Simulation summary

- YSc2AlN4 (space group P2/m): PBE calculated band gap Eg 0.27 eV
- NbAs (space group I41md), -1.5% uniaxial strain along [100]: PBE calculated band gap Eg 0.00 eV; vs expt.: unstrained NbAs (I41md): band gap = 0 eV (metallic, no gap)
- 3C-SiC (space group F-43m): GW (G0W0@PBE) calculated band gap Eg 2.22 eV; vs expt.: band gap = 2.36 eV (3C, 298 K)
- Os2RbO6 beta-pyrochlore: PBEsol calculated band gap Eg 0.00 eV; vs expt.: band gap = 0 eV (a metal, no gap)